Simulation summary

MnLi2F6 in P-3m1 was studied in r²SCAN, where its density equals 3.36 g/cm³, its energy above competing phases equals 32 meV/atom and its cohesive energy equals 4.23 eV/atom.
Within r2SCAN+D4, LaO(OH) in P21 is found to have a net moment of 0.00 μB per atom.
CoMnThAs2 in I4/mmm was studied in r²SCAN, where its largest atomic moment equals 3.90 μB, its magnetisation equals 0.00 T, its size of the spin polarisation at Fermi level equals 0.0 % and its lead of parallel spins over the best other order equals -173 meV per magnetic atom.
Within r²SCAN, PdCo2MnN in P4mm is found to have a density of 8.46 g/cm³, an energy above competing phases of 160 meV/atom, a cohesive energy of 4.41 eV/atom and a states at Fermi level of 0.52 per eV per atom.
Within an independent-particle absorption spectrum (r2SCAN, shifted to HSE06's gap), BeK4P2 in R-3m (gap: HSE06, wavelength: 589, thickness: 500) is found to have a computed height of the onset of absorption above the band gap of 0.76 eV, a refractive index at 589 nm of 2.37 and a birefringence at 589 nm of 0.497.
Within HSE, CoMoO5P in C2/c is found to have a computed least direct gap of 2.05 eV and a density of 4.72 g/cm³.
Tl3Sm in Pm-3m was studied in GGA-PBE, where its volume equals 27.9 Å³ per atom. In experiments on Tl3Sm (Pm-3m), the volume is 26.16 Å³/atom (diffraction).
Within r²SCAN, TiRhGa in P63/mmc is found to have a net moment of 0.00 μB per atom.